Simulation summary

Task: estimate the revTPSS result for fcc Ba.
Answer: volume 62.3 Å³ per atom
Measurements on Ba (Im-3m) find a volume of 62.50 Å³/atom (5 K, diffraction).

Task: estimate the SevenNet-0 (machine-learned potential) result for orthorhombic In4N3Sb (Pmm2).
Answer: volume 19.8 Å³ per atom

Q: What does MACE-MPA-0 (machine-learned potential) give for cubic VZn4N4 (P-43m)?
A: The volume is 11.9 Å³ per atom.

Q: What does GGA-PBE give for simple cubic Si?
A: The volume is 16.2 Å³ per atom.
Measurements on Si (Fd-3m) find a volume of 20.02 Å³/atom (diffraction).

Q: What does MACE-MPA-0+D3(BJ) (machine-learned potential) give for orthorhombic VNbO5 (Pnma) (biaxially strained by +3.6% in the (001) plane)?
A: The volume is 17.5 Å³ per atom.

Task: estimate the rSCAN result for trigonal Ga2InAs3 (P3m1).
Answer: volume 24.7 Å³ per atom

Task: estimate the r²SCAN result for tetragonal Ni6SbSe2 (I4mm).
Answer: volume 13.9 Å³ per atom

Task: estimate the GGA-PBEsol result for cubic ordered KTa0.5Nb0.5O3 (Fm-3m).
Answer: volume 12.7 Å³ per atom

Task: estimate the PET-MAD-S 1.6 (machine-learned potential) result for NaBrF (I4/mmm).
Answer: volume 19.3 Å³ per atom

Task: estimate the PET-OMat-S (machine-learned potential) result for orthorhombic Ni4Co2FeMn (Pmm2) (biaxially strained by -0.5% in the (010) plane).
Answer: volume 11.1 Å³ per atom

Q: What does SevenNet-0 (machine-learned potential) give for cubic Pb3Ca (Pm-3m)?
A: The volume is 30.4 Å³ per atom.
As measured, it has a volume of 29.25 Å³/atom (diffraction).

Task: estimate the GGA-PBE result for trigonal Al3PAs2 (P3m1) (-3% [11-20] uniaxial strain).
Answer: volume 22.3 Å³ per atom

Q: What does GGA-PBE give for hexagonal WSe3 (P6/mmm)?
A: The volume is 32.9 Å³ per atom.

Q: What does GFN1-xTB (tight binding) give for rhombohedral ordered Si0.5Ge0.25Sn0.25 (R3m) (biaxially strained by -1.2% in the (0001) plane)?
A: The volume is 24.2 Å³ per atom.

Q: What does GGA-PBEsol give for rhombohedral ordered Hf0.25Zr0.75N (R-3m)?
A: The volume is 11.7 Å³ per atom.

Q: What does PBEsol+D3(BJ) give for rhombohedral ordered Mg1.5Zn0.5SiO4 (R-3m)?
A: The volume is 9.3 Å³ per atom.

Q: What does PET-MAD-S 1.6 (machine-learned potential) give for orthorhombic ordered Ta0.5Nb0.5As0.5P0.5 (Imm2) (biaxially strained by +2% in the (001) plane)?
A: The volume is 17.0 Å³ per atom.

Q: What does GGA-PBE give for orthorhombic SnHfO4 (Pnc2)?
A: The volume is 12.4 Å³ per atom.

Q: What does GGA-PBE give for hexagonal NbLiO2 (P6_3/mmc)?
A: The volume is 9.7 Å³ per atom.
As measured, NbLiO2 (P63/mmc) has a volume of 9.66 Å³/atom (diffraction).

Q: What does PET-MAD-S 1.6 (machine-learned potential) give for rhombohedral GaInO3 (R3c)?
A: The volume is 11.0 Å³ per atom.
As measured, GaInO3 (P63/mmc) has a volume of 11.42 Å³/atom (diffraction).

Task: estimate the rigid-ion Morse (force field) result for GeTiO4 (P312) (+1% biaxial strain in the (0001) plane) (remark: doubtful).
Answer: volume 22.3 Å³ per atom

Q: What does PET-OMat-S (machine-learned potential) give for monoclinic ordered PtSi0.25Ge0.75 (Pm)?
A: The volume is 16.5 Å³ per atom.

Q: What does r²SCAN give for InGa5As2Sb4 (P3m1)?
A: The volume is 27.8 Å³ per atom.

Task: estimate the r2SCAN+D3(BJ) result for trigonal SnSSe (P3m1) (ordered P3m1 structure with 40% unlike-atom pairs).
Answer: volume 24.6 Å³ per atom